Calculated properties

| Crystal | Symmetry | Case | Method | Remark | Result | experimental value |
|---|---|---|---|---|---|---|
| cubic Al₃GaBi₄ | P-43m | +1% biaxial strain in the (001) plane | PET-MAD-S 1.6 (machine-learned potential) | - | E_strained − E_unstrained 1.132 meV per atom; direction-averaged in-plane stress σ_ip (positive for tension) 0.598 GPa | - |
| rhombohedral Li₂SbAsO₆ | R-3 | R-3 order with 0% unlike pairs | r²SCAN | - | D_calc 4.924 g cm⁻³; mean NN distance 1.929 Å; lattice parameter along the a axis 5.009 Å; unit-cell parameter c 28.54 Å | - |
| tetragonal KAg₂PS₄ | I-42m | at 6 GPa | DFT-LDA | - | hole eff. mass (directional harmonic avg.) 0.368 m₀ | - |
| tetragonal FeMn₂CSn | P4/mmm | at 8 GPa | GGA-PBEsol | - | density of states within about 0.2 eV of the Fermi energy 0.919 states/eV per atom; spin polarisation in the vicinity of the Fermi level -22.00 %; largest on-site spin moment 1.092 μ_B | - |
| FeSi-type ruthenium monosilicide | P2₁3 | - | GW (G₀W₀@PBE) | doubtful: the step to a band edge, which was taken from another method's bands, may not hold here | calculated minimum direct band gap 0.405 eV | band gap 0.26 eV (electrical transport) |
| trigonal Al₅InN₆ | P31m | - | GGA-PBEsol | - | electron effective mass 0.28 m₀ | - |
| hexagonal MoSSe | P-6m2 | - | HSE03 | - | calculated minimum direct band gap 1.189 eV | - |
| ferruccite (sodium fluoborate) | Cmcm | +1% biaxial strain in the (001) plane | GGA-PBE | - | longest B–X distance (X = first-shell neighbor) 1.421 Å; strain perpendicular to the (001) plane -0.307 % | - |